Calculated properties

C2Ti2W (space group P4/mbm) / WC / theoretical energy band gap: 0.00 eV
Al3Cu2Ni2 (space group I4mm), +1.2% biaxial strain parallel to (001) / TM / density of states within about 0.2 eV of the Fermi energy: 0.343 states/eV per atom
La4Pt3Au (space group Pmm2) / HSE12s / theoretical energy band gap: 0.00 eV
PS2 (space group C2/m) / HSE06+D3 / volume: 21.4 Å^3/atom
BeCd3Mg2Se6 (space group P3m1) / PET-OMat-S (machine-learned potential) / arithmetic mean of the Voigt and Reuss shear moduli: 15.33 GPa / VRH Young's modulus: 41.46 GPa / C11: 65.08 GPa / C12: 36.76 GPa / C13: 32.57 GPa / C33: 88.57 GPa
Co6Si4Ti (space group P-6m2) / PET-OMat-S (machine-learned potential) / C44: 124.0 GPa / Poisson's ratio (Voigt–Reuss–Hill average): 0.284 / speed of sound (longitudinal, polycrystalline): 7.183 km s⁻¹ / v_t (polycrystal): 3.944 km s⁻¹ / Debye temperature (elastic): 577.0 K
SnMo2Se8 (space group P-3m1) / TPSS (remark: doubtful: it includes the strain energy of another functional's geometry) / heat of formation: 0.04 eV/atom
Al2Ni (space group Fm-3m) / DFT-HSE06 / theoretical energy band gap: 0.00 eV
IrSiZr (space group P-62m) / PET-MAD-S 1.6 (machine-learned potential) / heat of formation: -1.06 eV/atom
Rb2MoOCl5 (space group I4mm), +2% biaxial strain in the (110) plane, other dimensions held / DFT-r2SCAN (remark: doubtful) / hole effective mass (harmonic mean over directions): 2.461 m₀
Ga3InN4 (space group R3m), fixed InAl3N4 cell / r²SCAN+rVV10 / theoretical minimum vertical band gap: 1.093 eV [experiment: Ga3InN4 (alloy, P63mc): band gap 2.55 eV (film, 105 nm, 295 K, optical transmission)]
Te4V5 (space group I4/m), under 3 GPa / DFT-PBEsol / volume: 18.9 Å^3/atom
Hf2NbSi2Ge (space group Cmmm) / PBEsol+DMFT / theoretical energy band gap: 0.00 eV
Hf2P2PdRu (space group Pmm2) / r²SCAN-L / theoretical energy band gap: 0.70 eV
Hg2Pb4Se5Te (space group P-3m1) / DFT-PBEsol / lowest zone-centre optic mode frequency (negative when imaginary): 11.15 1/cm
SrPbZn2O2S2 (space group P3m1), -1.2% uniaxial strain along [11-20] / r²SCAN+rVV10 / median energy of optical transitions: 6.249 eV / energy relative to the unstrained structure: 0.771 meV atom⁻¹ / axial stress under uniaxial loading (tensile positive): -1.048 GPa
FeP4Ru (space group P2/m), +1% biaxial strain parallel to (001) / B1WC / theoretical energy band gap: 1.26 eV
GaNb2 (space group I4/mmm) / PET-MAD-S 1.6 (machine-learned potential) / heat of formation: -0.21 eV/atom
Ag2Nb (space group P6/mmm) / DFT-r2SCAN (remark: doubtful) / C33: 368.0 GPa
AgAlCdTe3 (space group Cm), +1.6% biaxial strain parallel to (001) / DFT-HSE06 / cell parameter a: 15.16 Å / b: 4.524 Å / lattice parameter c: 6.378 Å / mass density: 5.313 g/cm^3 / mean nearest-neighbour distance: 2.688 Å / smallest first-neighbour distance of cadmium: 2.829 Å
Cd2HgSe3 (space group Imm2) / GAM / volume: 32.1 Å^3/atom
As3GeNb2 (space group P-4m2) / PET-MAD-S 1.6 (machine-learned potential) / arithmetic mean of the Voigt and Reuss shear moduli: 65.15 GPa / VRH Young's modulus: 163.6 GPa / C11: 174.3 GPa / C12: 95.84 GPa / C13: 53.98 GPa / C33: 250.9 GPa
AuCl6Cs2Rh (space group Fm-3m) / rSCAN / median energy of optical transitions: 2.096 eV
Ni7ScZr (space group Cm) / SevenNet-l3i5 (machine-learned potential) / arithmetic mean of the Voigt and Reuss shear moduli: 63.17 GPa / VRH Young's modulus: 169.3 GPa / Poisson's ratio (Voigt–Reuss–Hill average): 0.340 / speed of sound (longitudinal, polycrystalline): 5.762 km s⁻¹ / v_t (polycrystal): 2.834 km s⁻¹ / Debye temperature (elastic): 404.7 K
Fe2Ga4Sc (space group I4/mmm), under 4 GPa / DFT-PBEsol / change in cell volume: -2.897 %
Br4Cs2I2Ta (space group I4/mmm) / DFT-PBEsol / volume: 36.1 Å^3/atom
Al2OTe2 (space group Imm2) / rMGGAC / hole effective mass (harmonic mean over directions): 1.506 m₀
PSe2V2 (space group R-3m), fixed Ti2PSe2 cell / rev-vdW-DF2 / theoretical energy band gap: 0.00 eV
Ag3CdTi4Zr4 (space group I4mm), fixed Zr4Ti4CuAg3 cell / rVV10 / theoretical energy band gap: 0.00 eV
CoNi3Se4 (space group P-43m), -1.5% biaxial strain in the (110) plane / DFT-r2SCAN / volume: 18.3 Å^3/atom
ScRuZn5 (space group P4/mmm), +2.4% biaxial strain in the (001) plane, other dimensions held / r²SCAN+D3(BJ)-ATM / density of states within about 0.2 eV of the Fermi energy: 0.577 states/eV per atom / energy relative to the unstrained structure: 11.20 meV atom⁻¹ / average in-plane stress (tensile positive): 4.330 GPa
Ag4BaMg2 (space group I4/mmm) / PBEsol+U+SOC / density of states within about 0.2 eV of the Fermi energy: 0.327 states/eV per atom